Calculated properties

Task: estimate the PBE+D4 result for CdZn7Te8 (R3m) (+1% biaxial strain in the (0001) plane).
Answer: me* 0.07 m₀

Q: What does rev-vdW-DF2 give for the copper bismuth sulfide CuBiS2 (P3m1)?
A: The D(E) averaged from about 0.2 eV below to about 0.2 eV above EF is 0.541 states/eV per atom and the ⟨vF⟩ is 3.465 10⁵ m/s.

Task: estimate the PBE result for the magnesium zinc oxide MgZnO2 (Cm).
Answer: cell volume per atom 12.3 A^3/atom

Task: estimate the PBE result for a free-standing 2D crystal of SbVS4.
Answer: net magnetic moment μ 0.06 μB/atom

Q: What does PBEsol give for the scandium indium gallium nitride ScInGaN3 (P3m1) (biaxial ε∥ = -1.6%, (10-10) plane)?
A: The cell volume per atom is 10.8 A^3/atom.

Q: What does PBEsol give for AgCuO (Cmcm)?
A: The theoretical density is 7.862 g/cm^3, the mean nearest-neighbour distance is 2.009 angstrom, the a-axis lattice constant is 4.647 angstrom, the b is 5.877 angstrom and the average of the 4 shortest interatomic distances from the Ag site is 2.489 angstrom.

Task: estimate the PBE result for the Pd-Ni-Sn compound PdNiSn2 (P21/m).
Answer: theoretical density 8.950 g/cm^3, mean nearest-neighbour distance 2.607 angstrom, a-axis lattice constant 5.984 angstrom, b 3.915 angstrom, cell length c 6.375 angstrom and angle between the a and c axes of the conventional cell 90.19 degrees

Q: What does r2SCAN+rVV10 give for 2H-MoTe2 (+3.6% uniaxial deformation along [1-100])?
A: The cell volume per atom is 26.2 A^3/atom.
In the lab, unstrained MoTe2 (P63/mmc) shows a volume of 24.96 Å³/atom (diffraction).

Q: What does LDA give for the barium strontium tungsten oxide BaSrW2O8 (I-4)?
A: The cell volume per atom is 14.9 A^3/atom.

Task: estimate the PET-OMAD-S (machine-learned potential) result for the titanium niobium nitride Ti7NbN8 (C2/m) (under uniaxial strain of +2% in the [100] direction, other dimensions fixed).
Answer: strain energy 4.889 meV atom⁻¹ and axial stress under uniaxial loading (tensile positive) 8.079 GPa

Q: What does vdW-DF-cx give for the magnesium mercury sulfide MgHgS2 (R3m) (biaxial ε∥ = +3%, (0001) plane)?
A: The minimum optical phonon frequency ω_min at the Γ point (imaginary modes negative) is 42.51 cm⁻¹.

Q: What does LDA give for the vanadium tin sulfide VSn2S6 (P-3m1) (under uniaxial strain of -3% in the [11-20] direction, other dimensions fixed)?
A: The D(E) averaged from about 0.2 eV below to about 0.2 eV above EF is 0.249 states/eV per atom, the electron spin polarization in an energy window around EF is 83.39 % and the maximum spin magnetic moment on a single atom is 1.321 μ_B.

Task: estimate the r2SCAN result for the cesium manganese tantalum oxide CsMn2Ta3O10 (P4/mmm).
Answer: net magnetic moment μ 0.62 μB/atom

Task: estimate the LDA result for SnGeSe4 (P21/c) (+0.8% uniaxial deformation along [010]).
Answer: cell volume per atom 25.0 A^3/atom

Task: estimate the PET-OMat-S (machine-learned potential) result for the platinum nickel silicide Pt3NiSi4 (Pm).
Answer: cell volume per atom 14.5 A^3/atom

Task: estimate the HSE06 result for ZrSeTe (R3m) (in the unit cell of MoSeTe).
Answer: calculated Eg 0.00 eV

Task: estimate the PET-OMat-S (machine-learned potential) result for the Ta-Cu compound TaCu (Pm-3m).
Answer: bulk elastic modulus 185 GPa

Q: What does PBE+D3(BJ) give for TiTaS3Te (P3m1)?
A: The enthalpy of formation is -1.05 eV/atom.

Task: estimate the AM05 result for the indium telluride InTe (Fm-3m).
Answer: cell volume per atom 29.8 A^3/atom
Measurements on it find a volume of 29.22 Å³/atom (diffraction).

Q: What does PBEsol give for Mn6RuPd (P-6m2) (+1.5% biaxial strain in the (0001) plane, other dimensions held)?
A: The D(E) averaged from about 0.2 eV below to about 0.2 eV above EF is 1.119 states/eV per atom, the strain energy is 9.941 meV atom⁻¹ and the average in-plane stress (tensile positive) is 8.823 GPa.

Q: What does PBEsol give for Zr3Al (Pm-3n)?
A: The enthalpy of formation is -0.26 eV/atom.

Task: estimate the LDA result for hexagonal Ni2Si.
Answer: cell volume per atom 10.3 A^3/atom
As measured, it has a volume of 10.51 Å³/atom (diffraction).

Q: What does PBEsol give for Mn6InGaN2 (P4/mmm) (-1.5% biaxial strain in the (001) plane)?
A: The a-axis lattice constant is 3.715 angstrom, the cell length c is 7.714 angstrom, the theoretical density is 8.457 g/cm^3, the mean nearest-neighbour distance is 2.023 angstrom, the shortest bond length from Mn to its first coordination sphere is 1.861 angstrom and the largest Mn–ligand distance in the first coordination shell is 1.945 angstrom.

Q: What does MACE-MPA-0 (machine-learned potential) give for GePbCSn (P3m1)?
A: The cell volume per atom is 22.9 A^3/atom.

Task: estimate the PET-MAD-S 1.6 (machine-learned potential) result for the indium gallium yttrium nitride InGa2YN4 (P3m1).
Answer: bulk elastic modulus 143 GPa

Q: What does SevenNet-l3i5 (machine-learned potential) give for L12 Ag3In (Pm-3m)?
A: The isotropic aggregate VP is 3.067 km/s, the polycrystalline transverse sound velocity is 0.951 km/s and the Debye temperature from elastic constants is 120.7 K.

Q: What does r2SCAN+rVV10 give for GaBAsSb (R3m)?
A: The theoretical density is 5.852 g/cm^3, the mean nearest-neighbour distance is 2.251 angstrom, the a-axis lattice constant is 3.298 angstrom, the cell length c is 25.05 angstrom and the average Ga-site bond length (first coordination sphere) is 2.626 angstrom.

Q: What does PET-OMat-S (machine-learned potential) give for Y2GaN3 (I4/mmm) (on the lattice of Y2InN3)?
A: The c44 is 94.20 GPa.

Task: estimate the PBE result for the iridium nickel silicide IrNi3Si8 (R-3m) (biaxial ε∥ = -2.4%, (0001) plane).
Answer: a-axis lattice constant 3.815 angstrom, cell length c 39.03 angstrom, theoretical density 6.005 g/cm^3, mean nearest-neighbour distance 2.354 angstrom, shortest bond length from Ir to its first coordination sphere 2.415 angstrom and largest Ir–ligand distance in the first coordination shell 2.500 angstrom

Q: What does r2SCAN give for a free-standing 2D crystal of TiSnSe2Te2?
A: The D(E) averaged from about 0.2 eV below to about 0.2 eV above EF is 0.285 states/eV per atom.

Q: What does Stillinger-Weber (force field) give for Hg6ZnSeTe6 (R3m) (+1% uniaxial deformation along [0001])?
A: The cell volume per atom is 32.0 A^3/atom.

Task: estimate the HSE06 result for FeSeS (Pmn21) (biaxial ε∥ = -2.4%, (100) plane).
Answer: calculated minimum vertical band gap 2.408 eV